orthorhombic NaMgF3 (001) (Pnma, No. 62), 10.7 Å thick layer; r2SCAN; calculated minimum direct band gap 6.855 eV
WSSe (P-3m1); GFN1-xTB (tight binding); calculated maximum bandgap in the neighbourhood of the Fermi energy 1.451 eV; calculated occupied-unoccupied gap 1.451 eV; vs measured: WSSe (P3m1): optical gap 1.89 eV (film, 1 layer, 4 K, reflectance contrast and photoluminescence)
tetragonal PbBi (110) (P4/mmm, No. 123), 7.5 Å thick layer; PBE (remark: doubtful); electronic DOS in a window of about ±0.2 eV centered on the Fermi energy 0.581 states/eV per atom
IrAsI, two-dimensional (2D) nanosheet; PBEsol; a-axis lattice constant 3.777 Å; average nearest-neighbour interatomic distance 2.547 Å; vertical distance between the top and bottom atoms 2.812 Å; average nearest-neighbor distance around Ir (CN = 3) 2.416 Å
orthorhombic GeSiO4 (110) (C222_1, No. 20), 10.2 Å thick layer; PBE; E_surf 0.99 J m⁻²
L12 Fe3Ge (111), 6.2 Å thick layer; PBEsol; E_surf 1.86 J m⁻²
orthorhombic NbWO4 (Cmmm, No. 65); LDA; calculated bandgap energy 0.00 eV
monoclinic Ta2As3P (Cm, No. 8); revPBE; calculated bandgap energy 0.00 eV
hexagonal NbMnGe (10-10) (P-62m, No. 189), 11.0 Å thick layer; PBE; vacuum work function 3.78 eV
trigonal W2C (P-31m, No. 162); PBE; electronic DOS in a window of about ±0.4 eV centered on the Fermi energy 0.562 states/eV per atom
orthorhombic MgSc2V2Cd (100) (Cmmm, No. 65), 3.8 Å thick layer; PBEsol; calculated bandgap energy 0.00 eV
monoclinic BaSrTe2O6 (Pm, No. 6); WC; enthalpy of formation -1.99 eV atom⁻¹
trigonal SnGe2 (P-3m1, No. 164), Al(Sn), 1/8 substitution; PET-OMat-S (machine-learned potential); energy of substitution -0.12 eV
monoclinic Ge2SiN4 (Cc, No. 9), Va(N) (q = 0) (site 3 of 4), 28-atom simulation cell; PBEsol (remark: doubtful); total spin moment per cell 1 μ_B
rhombohedral In4Al3GaSe12 (R3, No. 146), Va(In) (q = 0) (site 1 of 4), 40-atom cell, μ_i = μ_i(pure element); PBE; E_form 3.74 eV
rhombohedral Ti3O2 (10-11) (R-3c, No. 167), 8.4 Å thick layer; r2SCAN (remark: doubtful: it includes the strain energy of another functional's geometry); E_surf 1.89 J m⁻²